As measured, NaCl (Fm-3m) has a band gap of 9.0 eV. sodium chloride was studied in HSE06@PBE, where its computed lowest direct band-gap energy E_dir equals 6.472 eV.

Measurements on AlSb (F-43m) find a smallest direct gap of 2.3 eV (300 K). wurtzite aluminum antimonide was studied in PBEsol+SOC, where its computed lowest direct band-gap energy E_dir equals 0.660 eV.

Within DFT (PBE), Cs6OCl4 (R-3c) (+2% biaxial strain in the (0001) plane) is found to have a computed lowest direct band-gap energy E_dir of 1.915 eV.

LiNaClBr (R3m) was studied in PBE0@PBE, where its computed lowest direct band-gap energy E_dir equals 6.383 eV.

When SnO2 (tetragonal, P42/mnm) is measured, the band gap is 3.6 eV. Within HSE06@PBE, hexagonal tin dioxide (#180) is found to have a computed lowest direct band-gap energy E_dir of 3.759 eV.

cubic Lu3Sb5O12 (#217) (using the Eu3Sb5O12 cell parameters) was studied in DFT (PBEsol), where its computed lowest direct band-gap energy E_dir equals 3.186 eV.

As measured, LaScO3 (Pnma) has a band gap of 6.0 eV (onset of optical conductivity). trigonal lanthanum scandate (#156) was studied in DFT (r2SCAN), where its computed lowest direct band-gap energy E_dir equals 4.074 eV.

Within GW (G0W0 from PBEsol), HfSn2O6 (I4/mmm) is found to have a computed lowest direct band-gap energy E_dir of 2.131 eV.